First-principles data

compound & space group & case & functional & remark & result & measured \\
\hline
HgZn₄S₃Se₂ & Cm & +1% isotropic strain within the (0001) plane & DFT (PBEsol) & - & distance from zinc to the furthest atom in its first coordination sphere 2.444 Å; strain perpendicular to the (0001) plane -0.680 % & - \\
ZrWSe₅ & I4mm & - & GFN1-xTB (tight binding) & - & D(E) averaged from about 0.2 eV below to about 0.2 eV above EF 0.522 states/eV per atom & - \\
CdCl₂ & - & sheet, strained +1.6% along both in-plane axes & DFT (PBE) & without LO-TO splitting & highest Γ-point phonon frequency 219 cm-1 & - \\
Ni₁₅Al₄Ge & P4/mmm & - & DFT (PBEsol) & - & largest atomic spin magnetic moment 0.243 μB & - \\
AgIn₅Se₈ & F4̄3m & - & DFT (PBEsol) & - & calculated E_gap 0.00 eV & AgIn5Se8 (P-42m): band gap = 1.1 eV (polycrystal, UV-vis absorption edge) \\
InBNSb & P3m1 & - & MACE-MPA-0 (machine-learned potential) & - & lowest zone-centre optic mode frequency (negative when imaginary) 63.58 cm-1 & - \\
Bi₂Sb₂Se₃Te₃ & Cm & - & SevenNet-0+D3(BJ) (machine-learned potential) & - & V/N 29.9 A^3/atom & - \\
MnFeCoNi & Cmmm & at p = 1.5 GPa & DFT-LDA & - & V/N 9.8 A^3/atom & - \\